Computed values

Crystal & Symmetry & System & Theory & Remark & Result & experiment \\
\hline
rhombohedral GaCu$_{4}$Te$_{5}$ & R3m, No. 160 & (11$\bar{2}$0) surface plane, 4.2 Å thick film & DFT (PBEsol) & - & surface energy γ 0.3 J/m^2 & - \\
monoclinic Sr$_{4}$PBr$_{5}$ & C2/m, No. 12 & - & HSE06 hybrid DFT & - & calculated band-gap energy 2.9 eV & - \\
rhombohedral Sc$_{5}$C & R$\bar{3}$m, No. 166 & B on the C site (BC), 1/4 substitution & DFT (PBEsol) & - & DOS within ~0.4 eV of E$_{F}$ 1.414 states/eV per atom & - \\
cubic PbRhZrLi & F$\bar{4}$3m, No. 216 & (110) surface plane, 11.5 Å thick film & PET-OMat-S (machine-learned potential) & - & surface energy γ 1.2 J/m^2 & - \\
Rh2NiInB (rhodium nickel indium boride) & P2/m & - & r2SCAN meta-GGA & - & DOS within ~0.4 eV of E$_{F}$ 0.355 states/eV per atom & - \\
orthorhombic VTiO$_{4}$ & Pmc2$_{1}$, No. 26 & neutral missing Ti atom (Va$_{Ti}$), 24-atom simulation cell, with respect to the elemental phases & DFT (PBEsol) & - & E$_{form}$ 8.3 eV & - \\
monoclinic Cr$_{5}$CsS$_{8}$ & C2/m, No. 12 & neutral missing Cr atom (VCr) (site 3 of 3), 28-atom simulation cell, with respect to the elemental phases & MACE-MPA-0 (machine-learned potential) & not the ground state & E$_{form}$ 2.6 eV & - \\
monoclinic HgCdBeTe$_{3}$ & Cm, No. 8 & (010) surface plane, 10.9 Å thick film & r2SCAN meta-GGA & - & calculated band-gap energy 1.7 eV & - \\
Cd5ZnS2Se4 & P31m & neutral S-on-Cd antisite (next to 1 S and 3 Se), 36-atom cell, from the pure elements & MACE-MPA-0 (machine-learned potential) & - & E$_{form}$ 2.8 eV & - \\
2H beta-CuCNS & - & Sc on the Cu site (ScCu), 1/8 substitution & DFT (PBEsol) & - & calculated maximum bandgap in the neighbourhood of the Fermi energy 1.402 eV; calculated ε(lowest unoccupied) − ε(highest occupied) 0.000 eV & undoped CuCNS (P63mc): band gap = 3.6 eV \\
orthorhombic InBa & Cmcm, No. 63 & (010) surface plane, 12.4 Å thick film & r2SCAN meta-GGA & doubtful & DOS within ~0.2 eV of E$_{F}$ 0.382 states/eV per atom & - \\
orthorhombic AlAu$_{2}$Pd$_{3}$ & Cmmm, No. 65 & (010) surface plane, 12.4 Å thick film & DFT-LDA & - & work function φ 5.1 eV & - \\
cubic barium aluminum tantalate & Fm$\bar{3}$m, No. 225 & neutral Ta on the Al site (TaAl), 40-atom simulation cell, with respect to the elemental phases & r²SCAN+D3(BJ) & - & E$_{form}$ 2.5 eV & - \\
orthorhombic InAlBa$_{3}$O$_{6}$ & Cmcm, No. 63 & - & MACE-MPA-0 (machine-learned potential) & - & mean atomic volume 17 Å3/atom & - \\
Y2Si2O7 & P21/m & Se substituting for Si (site 2 of 2), 1 in 8 & HSE06 hybrid DFT & - & lattice constant a 5.028 angstrom; length of lattice vector b 8.031 angstrom; c-axis lattice parameter 7.436 angstrom; average distance from the impurity site to the 4 nearest atoms 1.997 angstrom; relative change in volume per atom 0.232 % & - \\
triclinic RaI$_{4}$ & P$\bar{1}$, No. 2 & Te on the I site (TeI) (site 2 of 4), 1/24 substitution & DFT (PBEsol) & doubtful & calculated maximum bandgap in the neighbourhood of the Fermi energy 0.718 eV & - \\
tetragonal HfY$_{2}$N$_{3}$ & I4/mmm, No. 139 & - & r2SCAN meta-GGA & - & DOS within ~0.2 eV of E$_{F}$ 0.178 states/eV per atom & - \\
NaLiB12C2 & Pm & - & PET-MAD-S 1.6 (machine-learned potential) & - & B$_{0}$ 175 GPa & - \\
monoclinic Ti$_{6}$O & C2/m, No. 12 & P on the O site (PO), 1/4 substitution & r2SCAN meta-GGA & - & DOS within ~0.4 eV of E$_{F}$ 0.822 states/eV per atom & - \\
bcc vanadium & - & Ti at a substitutional site (Ti$_{V}$), 12.5% Ti doping & HSE06 hybrid DFT & - & DOS within ~0.4 eV of E$_{F}$ 1.314 states/eV per atom & - \\
monoclinic Pt$_{2}$SSe$_{2}$Te & Cm, No. 8 & - & HSE06+D3(BJ) & - & formation energy from the elements -0.5 eV/atom & - \\
IrN2 & P21/c & - & HSE06 hybrid DFT & - & calculated maximum bandgap in the neighbourhood of the Fermi energy 1.112 eV; calculated ε(lowest unoccupied) − ε(highest occupied) 1.112 eV & - \\
purple plague (AuAl2) & Fm-3m & Ge substituting for Al, 1 in 16 & SCAN & - & DOS within ~0.4 eV of E$_{F}$ 0.269 states/eV per atom & - \\
monoclinic CuScSSe & C2/m, No. 12 & (110) surface plane, 10.7 Å thick film & HSEsol & - & calculated direct band gap 2.342 eV & - \\